Calculated properties

With MACE-MPA-0 (machine-learned potential), we obtain for wurtzite CdTe (P63mc) a volume of 36.9 Å3/atom. In experiments on CdTe (F-43m), the volume is 34.01 Å³/atom (diffraction).
Calculations on PbFCl-type SrFBr(100) surface (thickness t = 6.3 Å) with DFT-PBE yield an E_vac − E_VBM of 5.56 eV.
Calculations on Si substituting for P in SbPO4 (P21/m) (1 in 4) with PBE+D3(BJ) yield a lattice parameter a of 4.745 Å, a cell parameter along the b axis of 6.819 Å, a c-axis length of 4.993 Å, an avg. dopant–NN distance (4 neighbors) of 1.646 Å and a ΔV/V (per-atom volumes) of -1.369 %.
Calculations on a neutral W vacancy (site 2 of 3) in W3MoS8 (Pmm2) (24-atom cell) with DFT (LDA) yield a theoretical energy gap between occupied and unoccupied states of 0.000 eV.
Calculations on a Mn(Ni) center in nickel monoaluminide (Cmmm, orthorhombic) (+1.6% equibiaxial strain parallel to (110), Mn doping level 25%) with DFT-PBEsol yield a N(E) within ~0.4 eV of E_F of 0.393 states/eV per atom.
With DFT-PBE, we obtain for In3Ga2As4Sb(100) surface (Imm2, orthorhombic) (thickness t = 4.2 Å) an EA of 3.78 eV.
With HSE03, we obtain for the (010) surface of AlGa2B3N6 (Cm) (8.6 Å film) (remark: doubtful: the cells may differ in a second way, such as a distortion that only some of them made, so their differences needn't come from the stated change) an EA of 2.78 eV.
Calculations on Ta-site vanadium in ZrTaNb2N4 (P3m1, trigonal) (on 1 of 4 sublattice sites) with DFT-r2SCAN yield a N(E) within ~0.4 eV of E_F of 0.257 states/eV per atom.
Calculations on MgNi2Ga (Fm-3m, cubic) with DFT (LDA) yield a N(E) within ~0.4 eV of E_F of 0.573 states/eV per atom.
Calculations on Al4Ga8C3 (C2, monoclinic) with DFT-PBE yield a theoretical density of 3.943 g/cm³, an average nearest-neighbour interatomic distance of 2.089 Å, a lattice parameter a of 12.58 Å, a cell parameter along the b axis of 7.596 Å, a c-axis length of 7.317 Å and an interaxial angle β in the conventional cell of 122.3 degrees.
With DFT-PBEsol, we obtain for a film, in (110) orientation, of aluminum (t ≈ 7 Å, outermost Al atoms replaced with In) an average nearest-neighbour interatomic distance of 2.814 Å, a vertical height h between the lowest and highest atoms of 6.321 Å and a substituent–host nearest-neighbor distance in the film of 3.028 Å.
Calculations on Hf6ZrTiO16 (Amm2) with DFT-r2SCAN (remark: doubtful: it includes the strain energy of another functional's geometry) yield an enthalpy of formation of -3.79 eV per atom.